{"formula": "Ba₂ZrNbO₆", "sg": "Fm-3m", "case": "under 2 GPa", "xc": "optB88-vdW", "calculated energy band gap [eV]": 0.00}
{"formula": "TiMoSSe3", "sg": "P3m1", "xc": "LDA", "remark": "without LO-TO splitting", "highest optical phonon frequency at Γ [cm^-1]": 386}
{"formula": "NaBa₄CuC₂O₁₀", "sg": "I-42m", "case": "under 12 GPa", "xc": "GGA-PBEsol", "average electronic part of the relative permittivity": 4.014, "polarization-averaged long-wavelength refractive index": 2.003, "birefringence Δn (n_e − n_o)": -0.057}
{"formula": "V₂AgGa", "sg": "P4/mmm", "xc": "r²SCAN", "density of states within about 0.2 eV of the Fermi energy [states/eV per atom]": 0.864, "average band velocity magnitude at E_F [10⁵ m/s]": 3.318, "isotropically averaged Drude plasma energy [eV]": 4.754, "bare in-plane plasma frequency ω_p,ab [eV]": 5.181, "Drude plasma energy ħω_p along the c axis [eV]": 3.757, "⟨ρλ⟩ (orientational average) [10⁻¹⁶ Ω m²]": 8.791}
{"formula": "Cs₃Au₂Br", "sg": "Immm", "case": "under 2 GPa", "xc": "vdW-DF3-opt2", "softest optical mode frequency at q = 0 (negative if unstable) [cm^-1]": 15.36}
{"formula": "CsZnBiF₆", "sg": "P312", "case": "under biaxial strain of -1.5% in the (10-10) plane, other dimensions fixed", "xc": "r²SCAN", "remark": "without LO-TO splitting", "highest optical phonon frequency at Γ [cm^-1]": 442}
{"formula": "Zr₄STe₇", "sg": "P3m1", "xc": "rVV10", "cell volume per atom [Å³ per atom]": 30.5}
{"formula": "InNbS4", "sg": "P2/c", "xc": "r2SCAN+D3(BJ)-ATM", "E_form [eV/atom]": -0.89}
{"formula": "Ba2ZnO3", "sg": "Cmc21", "xc": "TASK", "remark": "doubtful", "harmonic average of the effective mass of holes over crystal directions [mₑ]": 1.373}
{"formula": "Fr₂Tl₂I₃Br", "sg": "Pm", "case": "+1% strain applied along the [001] axis", "xc": "HSE06", "cell volume per atom [Å³ per atom]": 51.4}
{"formula": "Lu₂PbI₂", "sg": "R-3m", "xc": "rVV10", "remark": "without LO-TO splitting", "highest optical phonon frequency at Γ [cm^-1]": 132}
{"formula": "Rh₂CdIn₃", "sg": "Fmmm", "xc": "HSE06", "cell volume per atom [Å³ per atom]": 21.0}
{"formula": "Hf₃MoN₄", "sg": "Pmm2", "xc": "r²SCAN", "crystallographic density D_x [g/cm3]": 12.77, "mean nearest-neighbor separation [Å]": 2.227, "lattice parameter a [Å]": 3.060, "b lattice parameter [Å]": 5.530, "c-axis lattice parameter [Å]": 5.284, "mean distance between the molybdenum site and the 6 closest atoms [Å]": 2.214}
{"formula": "BaAg₂GaSn", "sg": "Imm2", "xc": "r²SCAN", "E_form [eV/atom]": -0.38}
{"formula": "Be₂LiGaSe₄", "sg": "I-42m", "xc": "HSE06", "crystallographic density D_x [g/cm3]": 4.317, "mean nearest-neighbor separation [Å]": 2.304, "lattice parameter a [Å]": 5.389, "c-axis lattice parameter [Å]": 10.88, "mean distance between the lithium site and the 4 closest atoms [Å]": 2.432}
{"formula": "ZrS2", "sg": "Fd-3m", "xc": "TASK", "calculated energy band gap [eV]": 1.27, "expt.": "ZrS2 (1T octahedral layered, P-3m1): band gap 1.68 eV"}